DFT results

Crystal	Space group	System	Method	Remark	Result	expt.
monoclinic NiTi	-	-3% biaxial strain parallel to (010)	DFT (PBE)	-	density of states within about 0.2 eV of the Fermi level 0.778 states/eV per atom; mean Fermi velocity 1.885 10⁵ m/s; energy relative to the unstrained cell 15.26 meV/atom; mean in-plane stress, positive in tension -6.126 GPa	-
α-cobalt	P63/mmc, no. 194	-1% biaxial strain parallel to (0001)	DFT (PBEsol)	-	density of states within about 0.2 eV of the Fermi level 0.862 states/eV per atom; spin polarisation near the Fermi level -62.43 %; largest spin moment on one atom 1.562 μB; mean in-plane stress, positive in tension -5.380 GPa	unstrained Co (P63/mmc): ordered moment 1.71 μB (powder, for Co)
MnRhNiSn	F-43m	-	DFT (LDA)	-	density of states within about 0.2 eV of the Fermi level 0.769 states/eV per atom; mean Fermi velocity 3.845 10⁵ m/s; spin polarisation near the Fermi level -31.14 %; largest spin moment on one atom 3.439 μB	-
B1 yttrium antimonide	-	-	SCAN	-	density of states within about 0.2 eV of the Fermi level 0.118 states/eV per atom	-
SrBi	Cmcm, no. 63	pressurized to 6 GPa	revPBE	-	density of states within about 0.2 eV of the Fermi level 0.605 states/eV per atom; mean Fermi velocity 4.773 10⁵ m/s	-
LuPd2Si2	I4/mmm, no. 139	-	DFT (r2SCAN)	-	density of states within about 0.2 eV of the Fermi level 0.460 states/eV per atom	-
Ru4Ir	Cm	-	DFT (PBE)	-	density of states within about 0.2 eV of the Fermi level 0.785 states/eV per atom	-
Ni3Sn2Sb2	C2/m, no. 12	-	revTPSS	-	density of states within about 0.2 eV of the Fermi level 0.421 states/eV per atom	-
ordered Hf0.5Ti0.5Si	P21/m, no. 11	-	DFT (PBEsol)	-	density of states within about 0.2 eV of the Fermi level 0.282 states/eV per atom	-
TiSi2NbC4	P3m1, no. 156	biaxially strained by -2.4% in the (0001) plane, cell otherwise fixed	RPBE	-	density of states within about 0.2 eV of the Fermi level 0.312 states/eV per atom	-
β-molybdenum digermanide	-	+1% biaxial strain parallel to (001)	r2SCAN+rVV10	-	density of states within about 0.2 eV of the Fermi level 0.167 states/eV per atom; mean Fermi velocity 3.987 10⁵ m/s	-
As2P5I3	Cm, no. 8	-	r2SCAN+rVV10	doubtful	density of states within about 0.2 eV of the Fermi level 0.261 states/eV per atom	-